According to vdW-DF2, Ba2YCu4O8 in Cmmm has an elastic constant C33 of 154 GPa, an elastic constant C44 of 7.6 GPa and an elastic constant C66 of 44.1 GPa.

In the lab, PbS (Fm-3m) shows a C44 of 23 GPa (300 K). At the AM05 level, galena (PbS) in Fm-3m shows an elastic constant C33 of 142 GPa, an elastic constant C44 of 20.3 GPa and an elastic constant C66 of 20.3 GPa.

At the optB86b-vdW level, spinel V2MnO4 shows an elastic constant C33 of 226 GPa, an elastic constant C44 of 44.1 GPa and an elastic constant C66 of 44.1 GPa.

When ZrB12 (Fm-3m) is measured, the C44 is 265 GPa (low-temperature measurement). According to revPBE, zirconium boride (ZrB12) in No. 225 has an elastic constant C33 of 424 GPa, an elastic constant C44 of 248 GPa and an elastic constant C66 of 248 GPa.

Experimentally, CaO2H2 (P-3m1) has a C33 of 33.6 GPa (portlandite, single crystal, Brillouin spectroscopy), a C44 of 12 GPa (portlandite, single crystal, Brillouin spectroscopy) and a C66 of 36.3 GPa (single crystal, Brillouin scattering). At the rev-vdW-DF2 level, portlandite CaO2H2 shows an elastic constant C33 of 46.8 GPa, an elastic constant C44 of 12.6 GPa and an elastic constant C66 of 36.4 GPa.

According to rev-vdW-DF2, Al2Co3Si3O12 garnet has an elastic constant C33 of 295 GPa, an elastic constant C44 of 84.7 GPa and an elastic constant C66 of 84.7 GPa.

According to B3LYP, zinc-blende CdS in F-43m has an elastic constant C33 of 68.3 GPa, an elastic constant C44 of 28.0 GPa and an elastic constant C66 of 28.0 GPa.

Measurements on AlNi (Pm-3m) find a C44 of 116.8 GPa (single crystal). At the r²SCAN0 level, B2 AlNi shows an elastic constant C33 of 273 GPa, an elastic constant C44 of 128 GPa and an elastic constant C66 of 128 GPa.